Q: What does hybrid DFT (HSE06) give for ordered Cs0.5Na0.5CdSb in P-3m1 (+1.5% uniaxial strain along [1-100]) (remark: doubtful)?
A: The theoretical smallest direct gap is 0.334 eV.

Task: estimate the SCAN result for SrBi2TiO6 in R3.
Answer: theoretical smallest direct gap 3.161 eV

Task: estimate the r²SCAN+D3(BJ) result for C7H7BrN2S in P-1 (at 3 GPa) (remark: doubtful: the cell isn't fully relaxed).
Answer: theoretical smallest direct gap 3.381 eV

Q: What does hybrid DFT (HSE06) give for Au2SiSe2S in Cmc2_1 (remark: doubtful: it relaxed to a cell whose proportions differ from the given one's by over 8%)?
A: The theoretical smallest direct gap is 2.632 eV and the hole mass (harmonic mean over directions) is 0.832 m_e.

Q: What does M06-SX give for ordered PbMgS0.5Se1.5 in P4mm (+3% biaxial strain in the (110) plane)?
A: The theoretical smallest direct gap is 1.824 eV.

Task: estimate the hybrid DFT (HSE06) result for Rb2SrCdBi2 in P-4m2.
Answer: theoretical smallest direct gap 0.572 eV and hole mass (harmonic mean over directions) 0.611 m_e

Q: What does PBEsol0 give for Al6MoO12 in R-3?
A: The theoretical smallest direct gap is 4.809 eV, the shear modulus (Hill average) is 130.2 GPa, the Young's modulus (Hill average) is 333.0 GPa, the elastic constant C11 is 420.9 GPa, the elastic constant C12 is 148.6 GPa and the elastic constant C13 is 180.6 GPa.

Task: estimate the DFT-PBEsol result for Ga4In3N7 in R3m.
Answer: theoretical smallest direct gap 0.177 eV

Task: estimate the DFT-PBEsol result for Au2HgSiS3Se in Cm.
Answer: theoretical smallest direct gap 0.238 eV

Q: What does hybrid DFT (HSE06) give for Cu2ZnGeS4 in Ama2 (-3% biaxial strain in the (001) plane) (remark: doubtful: the cell may not be fully relaxed)?
A: The theoretical smallest direct gap is 1.543 eV, the median energy of the optical transitions is 6.807 eV, the energy relative to the unstrained cell is 11.99 meV/atom and the mean in-plane stress, positive in tension is -3.796 GPa.
In experiments on unstrained Cu2ZnGeS4 (Pmn21), the smallest direct gap is 2.38 eV (300 K, electrolyte electroreflectance).

Task: estimate the hybrid DFT (HSE06) result for CaCdOS in P6_3mc.
Answer: theoretical smallest direct gap 2.836 eV

Task: estimate the DFT (r2SCAN) result for SrMg2Sb2O8 in R-3.
Answer: theoretical smallest direct gap 2.680 eV

Q: What does BLYP give for LaAsO4 in I4_1/amd (-3% biaxial strain in the (001) plane, other dimensions held)?
A: The theoretical smallest direct gap is 4.370 eV.

Task: estimate the r²SCAN+D3(BJ) result for C3H9ClGe in P2_1/m (at 4 GPa).
Answer: theoretical smallest direct gap 6.047 eV

Task: estimate the RS-DDH result for ordered Mg0.2Zn0.8S0.6Se0.4 in Imm2.
Answer: theoretical smallest direct gap 3.200 eV

Q: What does HSE06+D3 give for MgAl2GeO6 in P-3m1 (-2.4% biaxial strain in the (0001) plane, other dimensions held)?
A: The theoretical smallest direct gap is 2.338 eV, the energy relative to the unstrained cell is 19.03 meV/atom and the mean in-plane stress, positive in tension is -12.25 GPa.

Task: estimate the HSE06+D3 result for C28H18N6 in P-1.
Answer: theoretical smallest direct gap 0.627 eV

Q: What does hybrid DFT (HSE06) give for InGaZnO4 in R3m (+1.5% biaxial strain in the (10-10) plane)?
A: The theoretical smallest direct gap is 2.860 eV, the energy relative to the unstrained cell is 4.112 meV/atom and the mean in-plane stress, positive in tension is 3.820 GPa.
Measurements on unstrained InGaZnO4 (R-3m) find a band gap of 3.5 eV (single crystal).

Q: What does SCAN+rVV10 give for Ca4Zr3O10 in I4/mmm?
A: The theoretical smallest direct gap is 4.030 eV.

Task: estimate the HSE06+D3 result for As4Te5 in P21/m (at 0.5 GPa).
Answer: theoretical smallest direct gap 1.422 eV

Q: What does vdW-DF2 give for C2H8FNOGe in P-1 (at 4.5 GPa)?
A: The theoretical smallest direct gap is 4.299 eV.

Q: What does DFT-PBEsol give for SrAl2ZrO6 in R32 (on the lattice of BaAl2ZrO6)?
A: The theoretical smallest direct gap is 3.507 eV.

Task: estimate the TASK result for RbAlS2 in Ama2.
Answer: theoretical smallest direct gap 6.025 eV

Q: What does DFT (r2SCAN) give for BeHg3SeTe3 in Amm2 (at 2 GPa) (remark: doubtful: the gap is so narrow that the bands may be crossed or inverted)?
A: The theoretical smallest direct gap is 0.142 eV.

Q: What does DFT (r2SCAN) give for C4H10Cl2N10Zn in C2/c (at 8 GPa)?
A: The theoretical smallest direct gap is 4.671 eV.

Q: What does r²SCAN+D3(BJ) give for ordered PtS1.6Se0.4 in P-3m1?
A: The theoretical smallest direct gap is 0.911 eV.

Q: What does hybrid DFT (HSE06) give for NaCu2InTiSe4 in P-42m (on the lattice of Cu2AgInTiSe4)?
A: The theoretical smallest direct gap is 1.990 eV.

Q: What does hybrid DFT (HSE06) give for Ba4Zr3S10 in I4/mmm (-1.5% uniaxial strain along [110])?
A: The theoretical smallest direct gap is 1.491 eV, the energy relative to the unstrained cell is 1.650 meV/atom and the uniaxial stress, positive in tension is -1.345 GPa.

Task: estimate the hybrid DFT (HSE06) result for Na3LaAs2 in P-3m1.
Answer: theoretical smallest direct gap 2.062 eV and median energy of the optical transitions 3.758 eV

Task: estimate the hybrid DFT (HSE06) result for B1 TlCl (-2% biaxial strain in the (110) plane).
Answer: theoretical smallest direct gap 3.219 eV, energy relative to the unstrained cell 2.631 meV/atom and mean in-plane stress, positive in tension -0.572 GPa
When unstrained TlCl (Pm-3m) is measured, the smallest direct gap is 3.42 eV.

Q: What does hybrid DFT (HSE06) give for CsBe4As3 in P4/mmm (+1.5% uniaxial strain along [001])?
A: The theoretical smallest direct gap is 1.382 eV, the hole mass (harmonic mean over directions) is 0.273 m_e, the energy relative to the unstrained cell is 0.911 meV/atom and the uniaxial stress, positive in tension is 1.043 GPa.

Q: What does sX-LDA give for Mg2Ga2S5 in P-3m1 (+1% biaxial strain in the (0001) plane)?
A: The theoretical smallest direct gap is 1.942 eV, the energy relative to the unstrained cell is 1.249 meV/atom and the mean in-plane stress, positive in tension is 1.517 GPa.